{"formula": "GdCu4Al", "sg": "Cmmm", "xc": "r2SCAN", "volume [Å³ per atom]": 15.2}
{"formula": "Li5Ta3S10", "sg": "C2/m", "xc": "r2SCAN", "formation energy [eV per atom]": -1.24}
{"formula": "calcite-type GaBO3", "xc": "PBEsol, quasi-harmonic to first order", "mean linear thermal expansion at 300 K by PBEsol [10⁻⁶/K]": 6.3, "mean linear thermal expansion from 300 to 1000 K by PBEsol [10⁻⁶/K]": 8.0, "mean Grüneisen parameter at 300 K by PBEsol": 1.22, "thermal expansion along a at 300 K by PBEsol [10⁻⁶/K]": 3.6, "thermal expansion along b at 300 K by PBEsol [10⁻⁶/K]": 3.6, "thermal expansion along c at 300 K by PBEsol [10⁻⁶/K]": 11.8}
{"formula": "yellow TlI", "measured": "band gap = 2.87 eV (single crystal, 2 K, polarised reflectance)", "xc": "HSE06", "calculated least direct gap [eV]": 2.62}
{"formula": "CrSi2O6", "sg": "P4_2/mnm", "xc": "r2SCAN+U", "net magnetic moment [μB per atom]": 0.22}
{"formula": "Ni7In2Si8O26", "sg": "P1", "xc": "r2SCAN+U", "formation energy [eV per atom]": -2.33}
{"formula": "MnWO4", "sg": "I4_1/a", "measured": "MnWO4 (P2/c): volume = 11.58 Å³/atom (diffraction)", "xc": "r2SCAN+U", "volume [Å³ per atom]": 11.6}
{"formula": "Li2ICl", "sg": "P-4m2", "xc": "r2SCAN+rVV10", "formation energy [eV per atom]": -1.71}
{"formula": "Li2ZrS3", "sg": "C2/m", "xc": "PBE", "volume [Å³ per atom]": 18.1}
{"formula": "WCS", "sg": "Pmmn", "xc": "r2SCAN+rVV10", "density [g/cm³]": 7.80, "cohesive energy [eV/atom]": 6.20, "states at Fermi level [per eV per atom]": 0.036}
{"formula": "Rb2AgCl3", "sg": "Pnma", "xc": "HSEsol", "net magnetic moment [μB per atom]": 0.00}
{"formula": "Heusler GdCu2In", "xc": "PBE", "largest atomic moment [μB]": 6.98, "magnetisation [T]": 0.00, "size of the spin polarisation at Fermi level [%]": 0.0, "lead of parallel spins over the best other order [meV per magnetic atom]": -6}